DFT results

## MgCu2-type ZrZn$_2$
WC results
atomic volume: 16 Å3/atom
experimental value: volume = 16.86 Å³/atom (diffraction)